Computed values

Formula, Symmetry, Case, Functional, Remark, Cell volume per atom [Å^3/atom], experiment
Pd3Cu2AuPt2, #12, under uniaxial strain of +3.6% in the [010] direction, SevenNet-l3i5 (machine-learned potential), -, 15.2, -
In3Ga3AsP5, Pm, -, PET-MAD-S 1.6 (machine-learned potential), -, 24.5, -
GaPtTiLi, #215, -, TPSS, -, 14.4, -
SiCl4, I-43m, at 1 GPa, SevenNet-l3i5+D3(BJ) (machine-learned potential), -, 29.2, -
VCrRbCl6, #163, under biaxial strain of +0.5% in the (0001) plane, PBEsol, -, 27.3, -
C7H3AtN4, #4, at 1.5 GPa, r2SCAN+D3(BJ), -, 12.2, -
Sn4HgSe5, I4/mmm, -, PET-OMat-S (machine-learned potential), -, 27.2, -
Fe2Ni5Mn, #139, under biaxial strain of -2% in the (001) plane, MACE-MPA-0 (machine-learned potential), -, 11.2, -
Ti5C2N3, #71, under biaxial strain of -1.5% in the (001) plane, SevenNet-0 (machine-learned potential), -, 9.6, -
WAl8, I4/mmm, -, HSEsol, -, 15.6, -
SnSc3O2, #194, -, LDA, -, 14.0, -
Bi2O2Se, #139, -, r2SCAN, -, 18.7, volume = 18.49 Å³/atom (diffraction)
RuMnNb4, #38, -, PBEsol, -, 15.6, -
SnHf3O2, #12, -, HSEsol, -, 15.4, -
SrLuF5, C2/c, -, PBEsol, -, 13.1, -
Au4W, #87, -, EAM (force field), -, 17.4, -
InHfTe2, #166, -, PET-OMat-S (machine-learned potential), -, 33.5, -
C9H9NO2, #2, under biaxial strain of +2.4% in the (001) plane, rVV10, -, 9.0, "unstrained C9H9NO2 (P-1): volume = 9.22 Å³/atom (150 K, diffraction)"
Ga3Ba4Ge, #25, -, MACE-MPA-0 (machine-learned potential), -, 35.3, -
InGa3As3Bi, #160, -, PBEsol, -, 26.1, -
C12H8N2Te4, P-1, at 0.5 GPa, rVV10, doubtful: the cell isn't fully relaxed, 12.8, -
Hf5N4, #87, -, CHGNet 0.3.0 (machine-learned potential), -, 12.9, -
OsCl4, #65, -, r2SCAN+rVV10, -, 23.2, -
ordered CoSi0.5Ge0.5, #8, under uniaxial strain of +1.6% in the [001] direction, MACE-MPA-0 (machine-learned potential), -, 12.6, -